Calculated properties

compound, space group, case, functional, remark, result, measured
Cd2ZnSe3, Imm2, -, "derived from AMSET without the carriers' screening of phonons (r²SCAN's bands fitted to HSE06's, with spin-orbit coupling), and from the phonons' Boltzmann equation (r²SCAN+rVV10)", -, "dimensionless figure of merit at 900 K, optimised over electron concentration, with the phonon thermal conductivity scaled from 300 K 0.281", -
tetragonal Zr₄AlGe, "I422, No. 97", -, isotropic Eliashberg theory in r²SCAN, -, superconducting transition temperature from isotropic Eliashberg theory 0.3 K, -
triclinic AgZn₃GaS₅, "P1, No. 1", -, hybrid DFT (HSE06), -, "HSE06 Fermi surface complexity factor for electrons 1; HSE06 conduction-band effective mass in the light-mass direction 0.19 m₀; me* (HSE06, heaviest direction) 0.22 m₀; minimum vertical separation between the two lowest conduction bands near the CBM (HSE06) 0.97 eV; assured n-type complexity factor calculated with the HSE06 hybrid functional 1; assured conduction-band density of states effective mass at the HSE06 level 0.21 m₀", -
Ti8Al4CN3, P-3m1, (10-12) surface, DFT (r2SCAN), -, surface formation energy 2.1 J/m2, -
σ-nickel pyrophosphate, "P2₁/c, No. 14", -, r²SCAN+U, -, volume per atom 10 Å³/atom, volume 10.42 Å³/atom (diffraction)
orthorhombic gallium tantalate, "Pnc2, No. 30", -, DFT (r2SCAN), -, density 8.19 g/cm³; formation energy ΔEcp relative to the most competing phases 27 meV atom⁻¹; E_coh per atom 6.35 eV per atom, -
SrV13O18, P1, -, "Meep, on r²SCAN+U with the gap of HSE06", -, wire-grid polarizer extinction ratio at 193 nm 11.9 dB; transmission of the wire grid at 193 nm 51 %, -
rhombohedral Fe₅SiO₈, "R3m, No. 160", -, r²SCAN+U, -, maximum atomic magnetic moment μ_max 3.87 μ_B; spontaneous magnetization 0.96 T; energy of the lowest non-ferromagnetic order relative to the ferromagnetic state -129 meV per magnetic atom, -
orthorhombic TlAgS, "Pnma, No. 62", -, r²SCAN+rVV10, -, enthalpy of formation -0.3 eV per atom, "formation enthalpy -72.91 kJ/mol, or -0.2519 eV/atom (298 K, EMF)"
tetragonal ordered Mg₀.₂₅Zn₀.₇₅Se(103) surface, "I4̄2m, No. 121", -, DFT (r2SCAN), -, surface formation energy 0.6 J/m2, -
Ag2CdSiTe4, I-4, -, hybrid DFT (HSE06), -, calculated min. direct gap 1.44 eV, -
hexagonal Ti₂Sn, "P6₃/mmc, No. 194", -, r²SCAN+rVV10, -, "ωp,mid/ωp,max (principal values) 0.57; solar-weighted absorptance of a planar surface 45 %; luminous transmittance in daylight (10 nm film) 24 %; LSPR quality factor −ε′/ε″ (λ = 633 nm) 0.00; reflectance (633 nm) 51 %; polarization contrast in reflectance at 633 nm 1 points", -
tetragonal ordered Sr₀.₈Ca₀.₂O, "I4/m, No. 87", -, DFT (r2SCAN), -, "lattice contribution to the thermal conductivity along a at 300 K (Boltzmann transport, r2SCAN functional) 6.40 W/m·K; phonon thermal conductivity along b at 300 K from r²SCAN Boltzmann transport calculations 6.40 W/m·K; lattice thermal conductivity κL in the c direction at 300 K from the phonon BTE with the r2SCAN functional 6.60 W/m·K; cutoff MFP giving half of the total lattice thermal conductivity at 300 K by the BTE with the r2SCAN meta-GGA 76.8 nm; isotope-pure κph at T = 300 K, averaged over directions (BTE, r2SCAN) 6.48 W/m·K; four-phonon scattering rate of heat-carrying phonons normalized to their total rate at 300 K (Boltzmann equation, r2SCAN functional) 8.9 %", -
monoclinic Sc₂GaV₂O₈, "C2/m, No. 12", -, DFT (r2SCAN), the magnetic order is undecided, maximum atomic magnetic moment μ_max 1.09 μ_B; spontaneous magnetization 0.25 T, -
full-Heusler Rh₂MnSn(110) surface, -, -, DFT (r2SCAN), -, surface formation energy 1.6 J/m2, -
orthorhombic magnesium silicon nitride, "Pna2₁, No. 33", -, Boltzmann equation in r²SCAN, -, "coherence fraction κC/(κP + κC) at 300 K from r2SCAN BTE calculations 0.53 %; κph anisotropy ratio (max/min, 300 K, r2SCAN-BTE) 1.14; lowest directional κL at 300 K (r2SCAN, phonon BTE) 53.60 W/m·K; average relative linewidth ⟨Γ/ω⟩ at 300 K from the r2SCAN phonon Boltzmann equation 0.41 %; mean κ_lat at T = 300 K obtained by solving the phonon Boltzmann equation with r2SCAN force constants 58.31 W/m·K", thermal conductivity 21.9 W/(m K) (ceramic)